First-principles data

RuGe (Pm3̄m), (110) facet, film 4.3 angstroms in thickness by DFT-HSE06 => calculated band gap 0.00 eV [expt.: bulk RuGe (B20 cubic, P213): band gap = 0.15 eV (ceramic, electrical resistivity)]
BaSrZrTiO₆ (F4̄3m) by MACE-MPA-0+D3(BJ) (machine-learned potential) => shear modulus (Hill average) 94.11 GPa, Young's modulus (Hill average) 237.1 GPa, highest zone-centre vibration of the computed cell 796.0 cm⁻¹, Poisson's ratio (Hill average) 0.260, longitudinal speed of sound in a polycrystal 7.183 km/s, transverse speed of sound in a polycrystal 4.092 km/s